Compound, Space group, System, Method, Result, measured
Fe2CoNi, P4/mmm, -, PBE, magnetization M 2.0 μB/atom, -
Pb2(BF4)F3, Cm, -, HSE06+D3, computed band-gap energy 6.7 eV, -
SrBi2O6, P-31m, (10-11) surface, "HSE06, with the vacuum from r²SCAN+rVV10", HSE06 ionisation potential (IP) 8.46 eV; HSE06 electron affinity 5.65 eV, -
GdI2 (gadolinium(II) iodide), P2/c, -, r²SCAN+rVV10, formation enthalpy -1.4 eV atom⁻¹, -
hexagonal titanium diboride, -, -, r2SCAN, cell volume per atom 9 Å^3/atom, volume = 8.59 Å³/atom (diffraction)
Rb3Sr2Al10Ge2, I4/mmm, (001) surface, r²SCAN+rVV10, surface energy per unit area 0.1 J/m2, -
NaTlO2, R-3m, -, "r²SCAN (on a learned potential's structures, which DFT didn't relax again where its forces were small, with any size correction from that potential's own relaxations)", sodium vacancy migration energy 0.86 eV, -
Y2MgSe4, Fd-3m, -, HSE06, computed band-gap energy 2.2 eV, -